Na2YScTe4 (P2/m) was studied in GGA-PBEsol, where its V/N equals 29.4 Å³/atom. wurtzite AlP (P63mc) (-2.25% biaxial strain in the (0001) plane) was studied in GFN1-xTB (tight binding), where its V/N equals 20.8 Å³/atom. Within r2SCAN meta-GGA, LaMgPS (R-3m) is found to have a V/N of 24.6 Å³/atom. Pb3MgO (Pm-3m) was studied in OFR2, where its V/N equals 24.5 Å³/atom. beta-MnB was studied in PET-OMat-S (machine-learned potential), where its V/N equals 8.4 Å³/atom. In the lab, MnB (Pnma) shows a volume of 8.58 Å³/atom (diffraction). Within HISS, Cu8Ga (I4/mmm) is found to have a V/N of 12.2 Å³/atom. Hg2Mg5S4Se3 (R3m) was studied in PET-MAD-S 1.6+D3(BJ) (machine-learned potential), where its V/N equals 24.8 Å³/atom. Pt6Co5Si (Cmmm) was studied in r2SCAN meta-GGA, where its V/N equals 13.4 Å³/atom. cubic AlAs ((001) in-plane biaxial strain of -1%) was studied in PET-OMat-S (machine-learned potential), where its V/N equals 23.3 Å³/atom. Experimentally, unstrained AlAs (F-43m) has a volume of 22.67 Å³/atom (diffraction). Within r2SCAN meta-GGA, Sn3SiO8 (C222) is found to have a V/N of 12.2 Å³/atom. Within GGA-PBEsol, Zr2W2N3 (C2/m) is found to have a V/N of 12.1 Å³/atom. Within HSE06 hybrid DFT, Ba2Nb5O9 (P4/mmm) ((100) in-plane biaxial strain of +0.75%) is found to have a V/N of 13.4 Å³/atom. When unstrained Ba2Nb5O9 (P4/mmm) is measured, the volume is 13.29 Å³/atom (diffraction).